Calculated properties

crystal	space group	case	functional	remark	result	observed
Ni2B	I4/mcm, #140	-	DFT-PBE	-	volume 9 Å³/atom	volume = 8.82 Å³/atom (diffraction)
Cu2ZnSnSSe3	Cm, #8	+3% biaxial strain parallel to (001)	DFT-PBEsol	-	longest Sn bond length in the first coordination shell 2.601 Å; strain perpendicular to the (001) plane -3.913 %	-
HfZrO4	P21/m, #11	[100] axis strained uniaxially by -0.5%	PET-OMat-S (machine-learned potential)	-	volume 11 Å³/atom	-
rock-salt CrN	Fm-3m	-	PW91	not the ground state	N(E) within ~0.2 eV of E_F 1.223 states/eV per atom; ⟨v_F⟩ 2.309 10⁵ m/s; spin polarization near the Fermi level 63.30 %; maximum local spin moment 1.959 μ_B	ordered moment = 2.4 μB (for Cr, in the orthorhombic phase below the Néel point, by neutron diffraction)
Ti3ZrO8	Amm2, #38	-	DFT-PBE	-	G_Hill 34.61 GPa; modulus of elasticity (Hill average) 83.33 GPa	-
Al2Cu	P-3m1	+2% biaxial strain in the (0001) plane, other dimensions held	DFT (LDA)	doubtful	elastic strain energy 7.836 meV per atom	-
Na2InBC2	P-6m2, #187	-	DFT-PBEsol	doubtful	formation energy 1.0 eV atom⁻¹	-
Pt2MnGa	Fm-3m, #225	-	DFT-PBE	-	N(E) within ~0.2 eV of E_F 0.517 states/eV per atom; ⟨v_F⟩ 6.274 10⁵ m/s; spin polarization near the Fermi level -17.23 %; maximum local spin moment 3.751 μ_B	-